HSEsol run on antiferrodistortive strontium titanate, neutral Vac_Ti defect, 40 atoms/cell finished: calculated largest spacing between adjacent energy levels near the Fermi level = 1.902 eV, calculated occupied-unoccupied gap = 0.000 eV, maximum local spin moment = 0.469 Bohr magnetons; vs lab value: undoped SrTiO3 (I4/mcm): band gap = 3.2 eV (single crystal, 4.2 K, spectroscopic ellipsometry)
DFT (r2SCAN) run on rhombohedral NbZrCN (#160), S_N defect, with 14.3% sulfur finished: unit cell dimension a = 3.243 Å, c-axis lattice parameter = 16.01 Å, avg. dopant–NN distance (6 neighbors) = 2.486 Å, atomic volume change ΔΩ/Ω0 = 3.481 %
r²SCAN+D3(BJ)-ATM run on monoclinic GaInSb2 (#8), (010) facet, d_slab = 11.4 Å finished: near-Fermi-level density of states (DOS, window half-width ≈ 0.2 eV) = 0.381 states/eV per atom
DFT (PBEsol) run on monoclinic NbTa5C6 (#12) finished: shortest nearest-neighbor distance = 2.207 Å
RPBE run on InAl5As6 (P-3m1), Pb substituting for Al (site 2 of 3), 20% Pb finished: near-Fermi-level density of states (DOS, window half-width ≈ 0.4 eV) = 0.336 states/eV per atom
DFT (PBEsol) run on orthorhombic ReWB (#69), (110) facet, d_slab = 8.1 Å (remark: doubtful: it includes the strain energy of another functional's geometry) finished: surface energy σ = 3.53 J/m²
DFT (PBEsol) run on cubic ZnCo2Ge (#225), (110) facet, d_slab = 8.0 Å finished: mean nearest-neighbor separation = 2.409 Å, film thickness t from the outermost nuclear positions = 6.586 Å, shortest nearest-neighbor distance = 2.368 Å
SevenNet-l3i5 (machine-learned potential) run on monoclinic AlGa4AsP3Sb (#8) finished: bulk elastic modulus = 65 GPa
hybrid DFT (HSE06) run on monoclinic NbOBrI (#5), 2D sheet, 2 layers thick finished: electron affinity (EA) = 4.22 eV
revPBE run on Ag (Fm-3m), (001) surface, 10.3 Å film finished: surface energy σ = 0.65 J/m²; vs lab value: Ag (Fm-3m): mean surface energy = 1.1 J/m²
HSE06@PBE run on PbBr2 (P42/mnm), (100) surface, 10.6 Å film (remark: doubtful: the step to a band edge, which was taken from another method's bands, may not hold here) finished: calculated band-gap energy = 3.29 eV; vs lab value: bulk PbBr2 (Pnma): band gap = 4.1 eV (8 K, two-photon excitation spectroscopy)
LAK run on rhombohedral Zr2Hf2C3N (#160), neutral C_N defect, 32 atoms/cell finished: near-Fermi-level density of states (DOS, window half-width ≈ 0.4 eV) = 0.130 states/eV per atom
DFT (PBEsol) run on NiO (R-3m), Cl substituting for O, 1 in 14 (remark: doubtful) finished: M_tot per cell = 0.000 Bohr magnetons, maximum local spin moment = 1.259 Bohr magnetons
revTPSS run on rhombohedral Sn3SiGeC3 (#160), (11-20) facet, d_slab = 3.6 Å (remark: doubtful: the gap is so narrow that the bands may be crossed or inverted) finished: calculated band-gap energy = 0.02 eV
SCAN run on rhombohedral Ta4Sn3CaO14 (#166) (remark: doubtful: it includes the strain energy of another functional's geometry) finished: mixing energy relative to Ca2Ta2O7 and Sn2Ta2O7 in the Fd-3m structure = -2.774 meV atom⁻¹
DFT (PBEsol) run on CsCl-type AuMg, (110) facet, d_slab = 6.9 Å finished: surface energy σ = 0.97 J/m²
DFT (PBEsol) run on B1 zinc oxide, (110) facet, d_slab = 6.0 Å finished: valence band maximum below the vacuum level = 5.26 eV; vs lab value: ZnO (P63mc): ionisation energy = 7.82 eV (photoemission threshold)
DFT (PBEsol) run on zinc-blende copper(I) chloride (#216), (110) facet, d_slab = 5.6 Å finished: surface energy σ = -0.02 J/m²
DFT (PBE) run on orthorhombic ZnTi2Si (#47), (110) facet, d_slab = 4.5 Å (remark: doubtful: it includes the strain energy of another functional's geometry) finished: surface energy σ = 1.53 J/m²
DFT (r2SCAN) run on trigonal Ga3As2Sb (#156), (11-20) facet, d_slab = 8.2 Å (remark: doubtful: it includes the strain energy of another functional's geometry) finished: surface energy σ = 0.59 J/m²
DFT (PBEsol) run on monoclinic Cu2NCl (#5) finished: average Fermi velocity = 2.260 10⁵ m/s
DFT (PBEsol) run on InCu3O2 (R-3m), (0001) surface, 13.1 Å film finished: valence band maximum below the vacuum level = 4.27 eV
rSCAN run on trigonal Pd2Pt (#164) (remark: doubtful) finished: near-Fermi-level density of states (DOS, window half-width ≈ 0.4 eV) = 1.479 states/eV per atom
HSEsol run on hexagonal-diamond Ge (P63/mmc), (11-20) surface, 10.0 Å film, hydrogen-capped finished: calculated band-gap energy = 1.71 eV
DFT (PBE) run on tetragonal CdCs2F4 (#139), (001) facet, d_slab = 22.3 Å finished: surface energy σ = 0.10 J/m²
DFT (PBEsol) run on La2AuCuAl6 (P4mm) finished: near-Fermi-level density of states (DOS, window half-width ≈ 0.4 eV) = 0.288 states/eV per atom
DFT-LDA run on Sb4Te3Se3 (P1), neutral Se vacancy (site 3 of 3), 30-atom cell, from the pure elements finished: formation energy = 1.88 eV
hybrid DFT (HSE06) run on monoclinic Bi2Ag2KCs3 (#6) (remark: doubtful: it includes the strain energy of another functional's geometry) finished: mixing energy relative to K2AgBi and Cs2AgBi in the Cmcm structure = 6.885 meV atom⁻¹
LAK run on orthorhombic ZnMg5O6 (#65), (010) facet, d_slab = 12.7 Å finished: valence band maximum below the vacuum level = 4.59 eV
PBE+D3(BJ) run on monoclinic W3S5Te (#8), 2D sheet, 2 layers thick finished: energy of cleavage = 0.58 J/m²
DFT (PBEsol) run on Al4As3P (P-43m) finished: density = 3.393 g cm⁻³, mean nearest-neighbor separation = 2.414 Å, unit cell dimension a = 5.625 Å, avg. distance from As to its 4 NNs = 2.451 Å, avg. distance from P to its 4 NNs = 2.392 Å
DFT (PBE) run on tetragonal Y2AsPO8 (#119) finished: mean electronic dielectric constant ε∞ = 3.429, polarization-averaged long-wavelength refractive index = 1.852, Δn (ne − no) = 0.129